Computed values

Calculations on ilmenite-type CoTiO3 with revPBE yield an electronic dielectric constant of 12.3. Measurements on it find an electronic permittivity of 5.18 (ilmenite, single crystal, in the basal plane, 300 K, far-infrared reflectivity fit).
With PBE+D3, we obtain for BiSbTeSe2 (space group R3m, rhombohedral) an electronic dielectric constant of 31.3. In the lab, BiSbTeSe2 (alloy, R-3m) shows an electronic permittivity of 35 (in the basal plane, infrared reflectance and interference fringes).
With DFT-PBE, we obtain for 8H hexagonal perovskite LiBa4Ta3O12 an electronic dielectric constant of 4.64.
Calculations on euclase (BeAlSiO4(OH)) with RPBE yield an electronic dielectric constant of 2.85.